Calculated properties

Crystal; Space group; System; Method; Remark; Result; experimental value
orthorhombic NaCo4Se4; #65; -; r²SCAN; -; "ρ 5.02 g/cm^3; signed distance to the hull of all other phases (positive above) 70 meV atom⁻¹; cohesive energy of the solid 3.73 eV/atom; density of states at the Fermi energy 0.40 per eV per atom"; -
orthorhombic CoAsP2; #44; -; r²SCAN+rVV10; -; "ρ 5.39 g/cm^3; signed distance to the hull of all other phases (positive above) 27 meV atom⁻¹; cohesive energy of the solid 4.21 eV/atom; density of states at the Fermi energy 0.01 per eV per atom"; -
tetragonal Cs5K5Te2Se3; #119; -; GGA-PBE; -; E_form -1.05 eV/atom; -
monoclinic La10Ru5Br4; #12; -; r²SCAN+rVV10; -; magnetic moment per atom 0.00 μB per atom; -
monoclinic Er7Au2; #15; -; r²SCAN; "4f moments left out; the magnetic order is undecided"; "maximum on-site magnetic moment 0.28 μ_B; saturation magnetic polarisation Js 0.05 T; modulus of the electron spin polarization P(EF) 16 %"; -
hexagonal Cs3OI; #194; -; r²SCAN+rVV10; -; magnetic moment per atom 0.00 μB per atom; -
orthorhombic SrPt5Si3; #63; -; r²SCAN; -; E_form -0.89 eV/atom; -
monoclinic Al3CrO6; #8; -; r²SCAN+U; -; calculated band gap Eg 3.82 eV; -
orthorhombic KCu2VS4; #40; -; r²SCAN+rVV10; -; magnetic moment per atom 0.00 μB per atom; -
monoclinic Li3Mn4O8; #3; -; r²SCAN+U; -; E_form -2.05 eV/atom; -
Y2ZnFeO6; P21/c; double counting: following, kelvin: 600; PBEsol+DMFT at 600 K; -; magnetic-ion contribution to the states at the poorer edge of that gap 37 %; -
rhombohedral Co2AsO3(AsO4); #146; no spin; r²SCAN+U; -; cell volume per atom 12.4 A^3/atom; Co2AsO3(AsO4) (P-1): volume 11.81 Å³/atom (295 K, diffraction)